Calculated properties

crystal & space group & system & experiment & functional & remark & result \\
\hline
intermetallic NiAuRuAl & Pmmm, No. 47 & at 9 GPa & - & DFT (PBEsol) & - & density of states within about 0.2 eV of the Fermi level 0.837 states/eV per atom; mean Fermi velocity 2.573 10⁵ m/s \\
intermetallic Mg3ScAg4 & P4/mmm, No. 123 & P4/mmm chemical order, 33% hetero-pairs & - & DFT-LDA & - & density of states within about 0.4 eV of the Fermi level 0.405 states/eV per atom; energy relative to the Im-3m order -47.34 meV/atom \\
strontium ruthenium tin oxide (SrRu2SnO6) & Fm-3m, No. 225 & - & - & TPSS & doubtful: it includes the strain energy of another functional's geometry & energy of formation -1.36 eV/atom \\
intermetallic CuAl3 & P4/mmm, No. 123 & - & - & DFT (PBE) & - & density of states within about 0.2 eV of the Fermi level 0.295 states/eV per atom; mean Fermi velocity 11.23 10⁵ m/s \\
HfSi3N4 & P4/mmm, No. 123 & - & - & optB88-vdW & - & calculated band gap 0.00 eV \\
211 MAX phase Zr2AlC & - & - & - & DFT (PBEsol) & - & density of states within about 0.2 eV of the Fermi level 0.329 states/eV per atom \\
CdGeS2 & I4/mcm & - & - & DFT (PBE) & - & density of states at the Fermi level 0.363 states/eV per atom \\
CdBeSeTe & P3m1, No. 156 & - & - & MACE-MPA-0 (machine-learned potential) & - & lowest optical phonon at the zone centre (negative if imaginary) 52.91 cm⁻¹ \\
HZO & P-4m2, No. 115 & - & - & HSE06@PBE & - & calculated band gap 6.29 eV \\
europium lutetium chloride (EuLuCl6) & P-6, No. 174 & - & - & DFT (PBEsol) & - & net moment 0.75 μB/atom \\
zincblende aluminum arsenide & - & - & volume = 22.67 Å³/atom (diffraction) & DFT (PBEsol) & - & volume 22.9 Å³/atom \\
intermetallic Pd3Rh & Pm-3m, No. 221 & - & - & DFT (PBE) & - & calculated band gap 0.00 eV \\
indium aluminum antimonide (InAlSb2) & P-4m2, No. 115 & at 8 GPa & - & MACE-MPA-0+D3(BJ) (machine-learned potential) & without LO-TO splitting & top optical phonon 353 cm-1 \\
PbCdTe2 & P-4m2 & - & - & PET-MAD-S 1.6 (machine-learned potential) & - & volume 41.1 Å³/atom \\
Bi4SbO4I & C2/m, No. 12 & - & - & SevenNet-0 (machine-learned potential) & - & shear modulus (Hill average) 18.48 GPa; Young's modulus (Hill average) 46.69 GPa; Poisson's ratio (Hill average) 0.263; longitudinal speed of sound in a polycrystal 2.567 km/s; transverse speed of sound in a polycrystal 1.455 km/s; elastic Debye temperature 172.3 K \\
sodium cobalt oxide (Na3CoO3) & I-43m, No. 217 & -2.25% strain applied along the [001] axis & unstrained Na3CoO3 (P-1): volume = 13.78 Å³/atom (diffraction) & DFT (PBE) & - & volume 15.7 Å³/atom \\